DFT results

compound, space group, method, remark, volume [Å³/atom], experiment
Ba₇Sb₄O, #12, SevenNet-l3i5 (machine-learned potential), -, 44.6, -
VNi₄Si₃, #123, PET-OMat-S (machine-learned potential), -, 11.4, -
ordered YIn₀.₂₅Ga₀.₇₅Al₂, #139, DFT-PBEsol, -, 19.1, -
CsPdBr₃, #12, hybrid DFT (HSE06), -, 39.8, -
Pd₃Pt₃Ge₈, #10, MACE-MPA-0 (machine-learned potential), -, 17.9, -
SnGeTe₃, #162, rev-vdW-DF2, -, 31.7, -
Ti6C3O2, C2/m, MACE-MPA-0 (machine-learned potential), -, 11.0, -
Ag₃Cu₄, #166, MACE-MPA-0 (machine-learned potential), -, 14.8, -
silicon mononitride (SiN), #58, vdW-DF2, -, 13.1, -
AuBi, #194, DFT-PBEsol, -, 25.0, -
CoPtNiSi₃, #160, PET-OMat-S (machine-learned potential), -, 13.9, -
ordered Cd₀.₂Hg₀.₄Zn₀.₄Te, #119, DFT (r2SCAN), -, 32.5, -
CrNi₅, #189, SevenNet-l3i5 (machine-learned potential), -, 10.9, -
ordered Sc₃Hf₀.₅Zr₀.₅, #25, DFT (LDA), -, 21.9, -
Os₄Ga, #87, DFT (r2SCAN), -, 14.1, -
Ba2Sr6Mg, Immm, DFT-PBEsol, -, 49.0, -
RhNbSe₂Te₂, #6, rev-vdW-DF2, -, 23.7, -
SrNiSi₂, #11, SevenNet-0 (machine-learned potential), -, 18.5, -
VCu₂, #191, DFT-PBEsol, -, 11.8, -
HfZrAl, #194, PET-OMAD-S (machine-learned potential), -, 19.7, -
Ca2Zn2S3O, Pmm2, DFT-PBEsol, -, 17.5, -
Ti₂W₂C₃, #12, DFT (r2SCAN), -, 11.2, -
Pb8Se5S, C2/m, SevenNet-l3i5 (machine-learned potential), -, 31.0, -
CoNi7, Fm-3m, DFT-PBEsol, -, 10.4, -
ordered Rb₂KAs₀.₂₅P₀.₇₅, #44, DFT-PBEsol, -, 37.9, -
Ba2TaAs3, Cmcm, DFT-PBEsol, -, 27.5, -
MoW₃Cr₉, #160, HSEsol, -, 12.4, -
rocksalt strontium polonide, -, PET-MAD-S 1.6 (machine-learned potential), -, 39.6, volume 39.23 Å³/atom (diffraction)
YNi2B2C, I4/mmm, PET-OMat-S (machine-learned potential), -, 10.9, -
Hf₂ZrPt₃Al₃, #38, PET-MAD-S 1.6 (machine-learned potential), doubtful: it relaxed to a cell whose proportions differ from the given one's by over 8%, 17.5, -
TaNb3Zn12, P-6m2, DFT-PBEsol, -, 15.1, -
Pb₄MgTe₂SSe₂, #107, PET-OMat-S (machine-learned potential), -, 30.7, -